DFT results

We ran WC on Cs2LiCrH6 (P-3m1) and found that its volume per atom is 16.3 A^3/atom.
When In3PAsSb (P3m1) is calculated with PBEsol+D3(BJ), the volume per atom is 28.2 A^3/atom.
When In4NSb3 (I222, orthorhombic) (under 8 GPa) is calculated with PET-OMat-S (machine-learned potential), the volume per atom is 22.2 A^3/atom.
When Sr2Cu3O5 (Cmmm, orthorhombic) (+0.8% [100] uniaxial strain) is calculated with r²SCAN, the volume per atom is 13.2 A^3/atom.
When Zr4BN3 (Pm-3m, cubic) (under 4 GPa) is calculated with r²SCAN, the volume per atom is 12.4 A^3/atom.
When RuAl2 (I4/mmm, tetragonal) (-1% [110] uniaxial strain) is calculated with AM05, the volume per atom is 13.6 A^3/atom.
When V2Cr3 (I4/mmm, tetragonal) (-1% (001) biaxial strain) is calculated with r2SCAN-L, the volume per atom is 11.8 A^3/atom.
We ran HSE06 on ZnGa2GeO6 (R3) and found that its volume per atom is 9.8 A^3/atom.
We ran PBEsol on CdIn2GeP4 (I-42m) and found that its volume per atom is 23.7 A^3/atom.
When NiPtAg4Cu10 (Pm, monoclinic) (+1.5% [001] uniaxial strain) is calculated with r²SCAN, the volume per atom is 13.3 A^3/atom.
When B2Al2AsSb3 (Fmm2, orthorhombic) is calculated with PET-OMat-S (machine-learned potential), the volume per atom is 22.6 A^3/atom.
When V2Zr3S3Se7 (P3m1) is calculated with rev-vdW-DF2, the volume per atom is 22.0 A^3/atom.
We ran HSE06 on InAl5As3P3 (P3m1, trigonal) (under 3 GPa) and found that its volume per atom is 21.7 A^3/atom.
When YCuSi (P4/nmm, tetragonal) (under 1.5 GPa) is calculated with PBEsol, the volume per atom is 17.6 A^3/atom. Measurements on YCuSi (P63/mmc) at ambient pressure find a volume of 18.49 Å³/atom (diffraction).
We ran MACE-MPA-0 (machine-learned potential) on CrRh2 (Cm, monoclinic) and found that its volume per atom is 13.5 A^3/atom.
We ran HSE06+D3 on PF3 (Ama2) (at 8 GPa) and found that its volume per atom is 12.4 A^3/atom.
We ran LDA on Pb2Cd3SnS6 (P3m1) and found that its volume per atom is 21.4 A^3/atom.
When BiSe2 (bismuth diselenide) (C2/m, monoclinic) (+1.5% (001) biaxial strain) is calculated with r2SCAN+D3(BJ), the volume per atom is 28.4 A^3/atom.
When SnPb2Se3 (P-3m1, trigonal) is calculated with LDA, the volume per atom is 26.6 A^3/atom.
When Ni2TaAl (P4/mmm, tetragonal) is calculated with r²SCAN, the volume per atom is 12.9 A^3/atom.
When HfZrTi2Pd4Cu4Ga4 (I-42m) is calculated with PBEsol, the volume per atom is 14.6 A^3/atom.
When Ti2Ta2Se7Te (Pm, monoclinic) (-3% (001) biaxial strain) is calculated with rev-vdW-DF2, the volume per atom is 21.5 A^3/atom.
We ran HSE12s on YC2 (yttrium dicarbide) (C2/c, monoclinic) and found that its volume per atom is 14.0 A^3/atom. As measured, YC2 (I4/mmm) has a volume of 13.95 Å³/atom (diffraction).
When HfWS3Se (R3m, rhombohedral) is calculated with HSE06+D3(BJ), the volume per atom is 19.2 A^3/atom.